Computed values

At the r²SCAN+rVV10 level, AsTeO4Br in Pmn2_1, no. 31 shows a ΔEf of -1.02 eV per atom.

At the r2SCAN level, K2Ti5Te8 in P2/m shows a ΔEf of -0.95 eV per atom.

According to r²SCAN+rVV10, Ni3TiTe5 in P-1, no. 2 has a ΔEf of -0.41 eV per atom.

At the r2SCAN level, NiSi in Pmmn, no. 59 shows a ΔEf of -0.41 eV per atom. In the lab, NiSi (Pnma) shows a formation enthalpy of -86.3 kJ/mol.

According to r²SCAN+U+rVV10, PbTiO2 in Cmcm (no spin) has a ΔEf of -2.40 eV per atom.

According to HSE06+D3, BiPtTiO6 in C2, no. 5 has a ΔEf of -1.52 eV per atom.

According to r2SCAN, PtHfIrO6 in Pmn21 has a ΔEf of -1.77 eV per atom.

At the r²SCAN+U level, Mo8O21 in Pc, no. 7 shows a ΔEf of -1.87 eV per atom.

According to r2SCAN, Co2Sn2Ge in P-4c2, no. 116 has a ΔEf of 0.20 eV per atom.

At the r²SCAN+rVV10 level, ZrSnS4 in P-3m1, no. 164 shows a ΔEf of -1.16 eV per atom.

According to r2SCAN, TaFe2C in I4/mmm has a ΔEf of -0.23 eV per atom.

According to r2SCAN, LiMnTe2 in P3m1, no. 156 has a ΔEf of -0.57 eV per atom.

At the r2SCAN level, TaMoCo4ZnGa in P4/mmm, no. 123 shows a ΔEf of -0.17 eV per atom.

According to r²SCAN+rVV10, MoS in C2/m, no. 12 has a ΔEf of -0.69 eV per atom.

According to r2SCAN, InTaO in Pmma, no. 51 has a ΔEf of -1.41 eV per atom.

According to r2SCAN, ZnGeO2 in P1, no. 1 has a ΔEf of -1.44 eV per atom.

At the r2SCAN level, HfGeS in P4/nmm shows a ΔEf of -1.18 eV per atom.

At the r2SCAN level, alumotantite (AlTaO4) shows a ΔEf of -3.21 eV per atom.

At the optB86b-vdW level, TiTl2 in R-3m shows a ΔEf of 0.26 eV per atom.

According to r²SCAN+rVV10, BiAs in C2/m, no. 12 has a ΔEf of 0.01 eV per atom.

At the r²SCAN+rVV10 level, Ru2InSb5 in P21 shows a ΔEf of -0.21 eV per atom.

According to r2SCAN, YZrFe3Al in P6_3mc, no. 186 has a ΔEf of -0.19 eV per atom.

According to r2SCAN, SnGeSi2 in P-1, no. 2 has a ΔEf of 0.05 eV per atom.

At the r2SCAN level, Cr4B in Cmcm, no. 63 shows a ΔEf of -0.13 eV per atom.